First-principles data

According to r²SCAN, Cd₂La₂Ge (Cmcm) (uniaxial [100] strain of -1.5%) has a cell volume per atom of 28.2 Å³/atom. At the HSE06 level, GaInCuAgSe₄ (I4̄) (biaxially strained by +3% in the (100) plane) shows a unit cell dimension c of 11.74 angstrom, a density of 5.475 g/cm³, an average nearest-neighbor distance ⟨d_NN⟩ of 2.497 angstrom, a d_min(In–first shell) of 2.622 angstrom, a longest In–neighbour distance in the first coordination sphere of 2.628 angstrom and an out-of-plane strain normal to (100) of -3.897 %. According to PBEsol, PdLaLi (P6̄2m) (same cell size and shape as MgLaPd) has an average DOS within approximately ±0.2 eV of the Fermi level of 0.609 states/eV per atom. According to HSE06, SnIn₂FeO₆ (R3̄) (ferromagnetic (101̄0) sheets with alternating magnetization) has a net spin moment of 0.00 Bohr magnetons per atom. According to r²SCAN, Pb₄Au₄Sr₃Ba (C2/m) has an enthalpy of formation of -0.68 eV atom⁻¹. According to PBEsol, AlGa₂In₄P₇ (R3m) (uniaxial [11̄00] strain of +0.5%) has a cell volume per atom of 23.2 Å³/atom. According to r²SCAN, Pb5MgSe6 (C2/m) (remark: doubtful) has an electron band mass of 0.20 mₑ. At the r²SCAN level, PdRuCr₆ (Pm3̄) shows a density of 8.801 g/cm³, an a of 4.611 angstrom and a Cr-site bond length averaged over the 14 nearest neighbours of 2.681 angstrom. At the r²SCAN+SOC level, Ag8Sn (I4/mmm) (remark: doubtful) shows an average DOS within approximately ±0.2 eV of the Fermi level of 0.226 states/eV per atom. At the SevenNet-0 (machine-learned potential) level, ZrHf₂SiSe₈ (P4̄2m) shows a lowest optical-branch frequency at the BZ center (negative for an imaginary mode) of 31.73 cm⁻¹. According to r²SCAN, WCo5 (Cmmm) (+2.4% biaxial strain in the (001) plane) has an average DOS within approximately ±0.2 eV of the Fermi level of 0.862 states/eV per atom, a spin polarisation in the vicinity of the Fermi level of -48.25 % and a max. atomic spin moment m_s of 1.682 μ_B. According to MACE-MPA-0 (machine-learned potential), Ni₂Pt₃Mn₂ (R3m) has a VRH shear modulus G of 67.38 GPa, a modulus of elasticity (Hill average) of 179.5 GPa, an elastic stiffness constant C11 of 264.6 GPa, an elastic stiffness constant C12 of 125.5 GPa, an elastic stiffness constant C13 of 124.0 GPa and an elastic stiffness constant C33 of 330.8 GPa. According to SevenNet-0 (machine-learned potential), YSc2InP (P4/mmm) has a VRH shear modulus G of 21.42 GPa, a modulus of elasticity (Hill average) of 58.46 GPa, an elastic stiffness constant C11 of 152.0 GPa, an elastic stiffness constant C12 of 32.12 GPa, an elastic stiffness constant C13 of 25.57 GPa and an elastic stiffness constant C33 of 176.6 GPa. According to r²SCAN+D3(BJ)-ATM, BiLa₄Mg₄P₃O₂ (Amm2) has an average DOS within approximately ±0.4 eV of the Fermi level of 0.449 states/eV per atom. At the PET-OMat-S (machine-learned potential) level, Cr₂Nb₃ (P4/mmm) shows a lowest optical-branch frequency at the BZ center (negative for an imaginary mode) of 31.22 cm⁻¹. At the HSE06 level, alpha-NbO₂ (I4₁/a) (sheared by +3.6% between the [001] and [110] axes) shows an average nearest-neighbor distance ⟨d_NN⟩ of 1.946 angstrom, a d_min(Nb–first shell) of 1.909 angstrom and a longest Nb–neighbour distance in the first coordination sphere of 2.186 angstrom. According to PBEsol, AlLiSe₂ (I4̄2d) (uniaxial [100] strain of -0.8%) has a m_h* (harmonic average over directions) of 0.540 mₑ, a strain-induced change in total energy of 0.181 meV per atom and a σ_uniaxial (tensile > 0) of -0.250 GPa. At the rVV10 level, C20H17N3O3 (P1) (at 0.5 GPa) shows a cell volume per atom of 9.2 Å³/atom. Experimentally, C20H17N3O3 (P1) at ambient pressure has a volume of 10.45 Å³/atom (293 K, diffraction). At the HSE06+D3 level, V₂MgO₂F₈ (C2/m) (biaxially strained by -2% in the (001) plane) shows an a of 8.351 angstrom, a unit cell dimension b of 6.282 angstrom, a unit cell dimension c of 7.700 angstrom, a density of 2.831 g/cm³, an average nearest-neighbor distance ⟨d_NN⟩ of 1.745 angstrom and a d_min(O–first shell) of 1.544 angstrom. According to PBEsol, Pb₂CaSrTe₄ (Imma) has an enthalpy of formation of -1.00 eV atom⁻¹. According to PBEsol, TiScP₂ (P4/mmm) has a cell volume per atom of 16.4 Å³/atom. According to HSE06, Ni₇PtCuRu₃ (Pmmm) (same cell size and shape as Fe₃CuPtNi₇) has an average DOS within approximately ±0.4 eV of the Fermi level of 0.963 states/eV per atom. According to BEEF-vdW, Ni₂VZrGe₄ (P4mm) has an enthalpy of formation of -0.35 eV atom⁻¹. At the HSEsol level, Ta₇ZrC₄ (Pm) shows an average DOS within approximately ±0.4 eV of the Fermi level of 0.296 states/eV per atom. According to rVV10, 6R-TaSe₂ (pressure: 4.5 GPa) has a theoretical bandgap of 0.00 eV. Measurements on TaSe2 (phase not stated) at ambient pressure find a band gap of 0 eV (a metal, no gap). At the LDA level, Ne (Fm3̄m) (pressure: 4 GPa) shows an electron band mass of 0.69 mₑ. Experimentally, Ne (solid, Fm-3m) at ambient pressure has an electron mass of 0.5 m_e (from Wannier series of Xe impurity, impurity exciton spectra). According to LAK, CoAlNO (Pmc21) (remark: not the ground state) has a max. atomic spin moment m_s of 2.622 μ_B. According to PBEsol, InCuTe₂ (R3m) has a v_t (polycrystal) of 1.702 km s⁻¹ and a Debye characteristic temperature from elastic data of 184.1 K. Experimentally, InCuTe2 (I-42d) has a transverse speed of sound of 1.853 km/s (polycrystal, 295 K, ultrasonic pulse-echo) and a Debye temperature of 195 K (calorimetric, specific heat). At the optB88-vdW level, ordered ScSi₁.₂₅Ge₀.₇₅ (Cm) shows an average DOS within approximately ±0.4 eV of the Fermi level of 0.421 states/eV per atom. At the PBEsol level, B₃AlNP₃ (Amm2) (remark: without LO-TO splitting) shows an ω_max(Γ) of 800 cm⁻¹. At the r²SCAN+D3(BJ) level, SnVSe₃Te (Pm) (same cell size and shape as VPtSe₃Te) shows an average nearest-neighbor distance ⟨d_NN⟩ of 2.557 angstrom and a Sn-site bond length averaged over the 6 nearest neighbours of 2.717 angstrom. At the revTPSS level, ZrTiIr6 (Fm-3m) (+1.6% uniaxial strain along [001]) shows a theoretical bandgap of 0.00 eV.